With HSE12s+SOC, we obtain for the SrPd2In (10-10) surface [R-3m] (8.0 Å slab) a calculated band gap of 0.00 eV. Calculations on PdHg [P2_13] with HSE12 yield a calculated band gap of 0.00 eV. With HISS, we obtain for MgZn2S3 [Cmc2_1] a calculated band gap of 4.32 eV. Calculations on CuZn2BSe4 [C2] with evGW0@r²SCAN yield a calculated band gap of 2.00 eV. Calculations on the SrLaO4 (010) surface [Cm] (4.1 Å slab) with HISS yield a calculated band gap of 0.00 eV. With HSE06+D3(BJ), we obtain for a 2D sheet of Ti2VSn2S10 [C2/m] (number of layers: 1) a calculated band gap of 0.86 eV. Calculations on copper germanium selenide [Cmc2_1] with DFT (PBEsol) (remark: doubtful: the gap is so narrow that the bands may be crossed or inverted) yield a calculated band gap of 0.04 eV. In the lab, Cu2GeSe3 (Imm2) shows a band gap of 0.78 eV. With r2SCAN meta-GGA, we obtain for the PtAuGa2 (110) surface [Pmc2_1] (9.3 Å slab) a calculated band gap of 0.00 eV.